First-principles data

At the optB88-vdW level, trigonal TaMoS2Se2 (P3m1) shows a density of states N(E) averaged over approximately EF ± 0.4 eV of 0.363 states/eV per atom.
According to rVV10, a N(i)⁰ center in orthorhombic Ta3MoS6Se2 (Imm2) (24 atoms/cell) has a density of states N(E) averaged over approximately EF ± 0.4 eV of 0.385 states/eV per atom.
At the DFT-r2SCAN level, an Y(i)⁰ center in tetragonal SrY2F8 (P4/mmm) (33 atoms/cell) shows a net spin magnetization integrated over the cell of 1 μB and a maximum local spin moment of 0.146 μB.
According to sX-LDA, cubic Cs2AgIrCl6 (Fm-3m) has a calculated E_gap of 2.07 eV.
At the DFT (LDA) level, CoPt2 (P-62m) shows a density of states N(E) averaged over approximately EF ± 0.2 eV of 1.077 states/eV per atom, an electron spin polarization in an energy window around EF of -55.83 % and a maximum local spin moment of 1.953 μB.
At the DFT-r2SCAN level, the (10-10) surface of Nb3CN2 (P-62m) (13.3 Å film) shows a calculated E_gap of 0.00 eV.
At the r2SCAN+D3(BJ) level, monoclinic ZrSn3Se8 (P2/m) shows an E_form of -0.67 eV atom⁻¹.
At the MS0 level, Sr substituting for Rb (12-fold site) in Rb3CrH6 (Fm-3m) (1 in 12) (remark: doubtful) shows a net spin magnetization integrated over the cell of 11 μB.
According to DFT-HSE06, monoclinic ordered Mg0.25Zn0.75S (Cm) has a calculated Eg^dir of 3.513 eV. Experiment gives Mg0.25Zn0.75S (alloy, P63mc) a band gap of 3.95 eV (film, 300 K, optical transmission).
At the WC level, triclinic AlBiV2O8 (P-1) (remark: doubtful: it includes the strain energy of another functional's geometry) shows an E_form of -2.31 eV atom⁻¹.
At the DFT-HSE06 level, Ta substituting for Al in Al (Fm-3m) (3.7% Ta) shows a density of states N(E) averaged over approximately EF ± 0.4 eV of 0.376 states/eV per atom.
At the PBEsol+SOC level, a slab model of the (001) surface of NdTe (~10 Å thick, outermost Nd replaced by Mn) shows a magnetization M of 2.18 μ_B/atom.
According to MS0, the (001) surface of Bi2SSe2 (Pnma) (11.5 Å film) (remark: doubtful: it includes the strain energy of another functional's geometry) has a surface energy σ of 0.21 J m⁻².
According to HLE17, a (11-20)-oriented hexagonal SrAuBi surface (P-6m2) (11.9 Å thick) has a density of states N(E) averaged over approximately EF ± 0.2 eV of 0.171 states/eV per atom.
According to r2SCAN+SOC, hexagonal La3Pt2CuIn3 (P-62m) has a calculated E_gap of 0.00 eV.
At the DFT-r2SCAN level, a slab model of the (010) surface of Ru2PtGa3 (~13 Å slab cut parallel to the {110} planes of the cubic parent structure) (remark: doubtful) shows a density of states N(E) averaged over approximately EF ± 0.2 eV of 0.394 states/eV per atom.
According to DFT (LDA), the (11-20) surface of Mo4GaGeC2 (P-6m2) (7.7 Å film) (remark: doubtful: it includes the strain energy of another functional's geometry) has a surface energy σ of 2.57 J m⁻².
At the DFT-r2SCAN level, a (110)-oriented tetragonal Ta3Au surface (P4/mmm) (4.8 Å thick) shows a vacuum work function of 4.50 eV.
According to DFT-r2SCAN, a B(i)⁰ center in rhombohedral Pt3Cu4 (R3) (28 atoms/cell) has a maximum host-atom displacement of 0.119 Å.
According to BEEF-vdW, monoclinic InHf3Zr2N4 (Cm) has an average volume per atom of 14.6 A^3/atom.
At the r2SCAN+rVV10 level, a Ga(Al)⁰ center in orthorhombic InGa5Al2N8 (C222) (pure-element reservoirs, 32-atom supercell) shows a ΔEf of 1.89 eV.
At the DFT-PBEsol level, a slab model of the (110) surface of Pt8Pd (roughly 12 Å in thickness, a {100} face of the cubic parent, outermost platinum substituted with ruthenium) shows an average nearest-neighbour interatomic distance of 2.665 Å, a thickness excluding van der Waals radii of 9.486 Å and a nearest-neighbor distance between a substituted site and the rest of the film of 2.610 Å.
According to BLYP, tetragonal V2Pt3Zn (P4/mmm) has a density of states N(E) averaged over approximately EF ± 0.2 eV of 0.623 states/eV per atom.
According to r2SCAN+rVV10, a V(O)⁰ center (4-fold site) in monoclinic AgPd2AuO4 (P2/m) (pure-element reservoirs, 24-atom supercell) has a ΔEf of 1.96 eV.
At the BEEF-vdW level, a Li(Sn) center in 2H-SnS2 (on 1 of 9 sublattice sites) shows a calculated largest energy gap near the Fermi level of 0.992 eV and a calculated E_LUMO − E_HOMO of 0.000 eV. Measurements on undoped SnS2 (P-3m1) find a band gap of 2.31 eV.
At the DFT-r2SCAN level, TiMo2W3PtAl (P1) shows an average volume per atom of 15.5 A^3/atom.
According to DFT-PBEsol, a Fe(Co) center in tetragonal Ti2Mn2IrCoGe2 (P-4m2) (on 1 of 4 sublattice sites) has a density of states N(E) averaged over approximately EF ± 0.4 eV of 0.607 states/eV per atom.
According to DFT-HSE06, the (11-20) surface of Zr2TiN (P63/mmc) (6.3 Å film) has a calculated E_gap of 0.00 eV.
According to DFT-PBEsol, a Cu(Cr) center in tetragonal V5W2Cr (I4/mmm) (on 1 of 4 sublattice sites) has a density of states N(E) averaged over approximately EF ± 0.4 eV of 1.045 states/eV per atom.
At the DFT-r2SCAN level, cubic TiMo (Pm-3m) shows a density of 7.595 g/cc, an average nearest-neighbour interatomic distance of 2.733 Å, an average distance between Mo and its 8 nearest neighbours of 2.733 Å and an average distance between Ti and its 8 nearest neighbours of 2.733 Å.
According to HISS, a C(i)⁰ center in monoclinic Pd5Au (C2/m) (36 atoms/cell) has a density of states N(E) averaged over approximately EF ± 0.4 eV of 0.844 states/eV per atom.
According to MS-PBEl, an Al(i)⁰ center in monoclinic MnAl5 (P2_1/m) (36-atom simulation cell, Al-rich chemical potentials) (remark: doubtful: it includes the strain energy of another functional's geometry) has a ΔEf of 1.55 eV.